compound  symmetry  case  theory  remark  result  expt.
Ba2Ag2In  Immm  -  PET-MAD-S 1.6 (machine-learned potential)  -  E$_{form}$ -0.4 eV/atom  -
CrB-type VB  Cmcm, No. 63  -1.2% (100) biaxial strain  optB88-vdW  -  V/N 9 Å³/atom  unstrained VB (Cmcm): volume 9.16 Å³/atom (295 K, diffraction)
LaPtSiN  P4/nmm  -  r²SCAN-L  -  E$_{form}$ -1.3 eV/atom  -
rhombohedral RbAu$_3$Si  R3m, No. 160  -  r2SCAN  without LO-TO splitting  highest optical phonon frequency at Γ 308 cm-1  -
rhombohedral CsCO$_3$  R$\bar{3}$c, No. 167  -  SevenNet-0 (machine-learned potential)  -  Hill shear modulus 3.96 GPa; Hill Young's modulus E$_H$ 10.78 GPa; single-crystal elastic constant C11 20.00 GPa; single-crystal elastic constant C12 9.79 GPa; single-crystal elastic constant C13 11.05 GPa; single-crystal elastic constant C33 14.65 GPa  -
rhombohedral Mg$_2$HfTiO$_6$  R3, No. 146  under uniaxial strain of +0.75% in the [0001] direction  HSE06+BSE  -  binding energy of the first direct exciton 1.193 eV; lowest dipole-allowed exciton energy 4.417 eV; refractive index at 589 nm including excitonic effects 2.182  -
Na3TeO4Cl  P-43m  -  HSE06  -  V/N 18 Å³/atom  -
trigonal In$_3$Al$_3$Sb$_2$As$_4$  P3m1, No. 156  -3% (11$\bar{2}$0) biaxial strain  PBEsol  -  minimum optical phonon frequency ω$_{min}$ at the Γ point (imaginary modes negative) 26.68 cm-1  -
tetragonal Si$_5$C$_3$Ge$_2$  I$\bar{4}$m2, No. 119  -  GFN1-xTB (tight binding)  -  B$_0$ 144 GPa  -
Cu3BiSe4  I-42m  -  optB88-vdW  doubtful: it includes the strain energy of another functional's geometry  E$_{form}$ -0.2 eV/atom  -
triclinic MgBiSbF$_{12}$  P1, No. 1  (001) biaxial strain, ε$_∥$ = +3%, ε$_⊥$ = 0  HSE12  -  theoretical E$_g$^dir 5.617 eV  -
rhombohedral Bi$_3$AsS$_6$  R3m, No. 160  -  rVV10  without LO-TO splitting  highest optical phonon frequency at Γ 265 cm-1  -
Cs2Au2ZnHgTe4  C222  -  PBEsol  doubtful  mean electronic dielectric constant ε$_∞$ 7.372; static refractive index n(0) averaged over directions 2.715  -
tetragonal YPdGa$_2$Al$_4$  P4/mmm, No. 123  -  r2SCAN  -  E$_{form}$ -0.6 eV/atom  -
monoclinic Cd$_2$Ge$_2$P$_3$As  C2, No. 5  -  HSE06  -  mean interatomic distance between cadmium and its 4 nearest neighbouring atoms 2.588 Å  -
Ti2Co3NiAl6  I4mm  at 6 GPa  HISS  -  V/N 12 Å³/atom  -
trigonal Zr$_3$PtSe$_8$  P$\bar{3}$m1, No. 164  P = 6 GPa  optB86b-vdW  -  DOS near E$_F$ (about ±0.4 eV) 0.213 states/eV per atom  -
α-MoTe$_2$  -  under uniaxial strain of -0.5% in the [11$\bar{2}$0] direction  optB86b-vdW  -  theoretical E$_g$^dir 1.010 eV  MoTe2 (P63/mmc): smallest direct gap 1.06 eV (roughly, as the A exciton's energy, at an unstated temperature, by spectroscopic ellipsometry, on exfoliated multilayer flakes)
orthorhombic GaSc$_3$InN$_5$  Imm2, No. 44  -  PBEsol  doubtful  mean electronic dielectric constant ε$_∞$ 9.525; static refractive index n(0) averaged over directions 3.086  -
Cu2AlGaSe4  I-4  -  LDA  without LO-TO splitting  highest optical phonon frequency at Γ 350 cm-1  -
monoclinic RhAlBr$_6$  C2, No. 5  -  r²SCAN+D3(BJ)  -  minimum optical phonon frequency ω$_{min}$ at the Γ point (imaginary modes negative) 75.75 cm-1  -
Sr2MnZnO2Se2  Cm  on the lattice of Sr2MnZnO2S2  PET-OMat-S (machine-learned potential)  -  max. Γ phonon freq. (computed cell) 601.8 cm-1  -
hexagonal Ca$_3$SeC$_3$  P$\bar{6}$m2, No. 187  -  HISS  -  V/N 19 Å³/atom  -
triclinic K$_4$H$_4$TeS$_3$  P1, No. 1  -  optB86b-vdW  -  theoretical E$_g$^dir 1.366 eV  -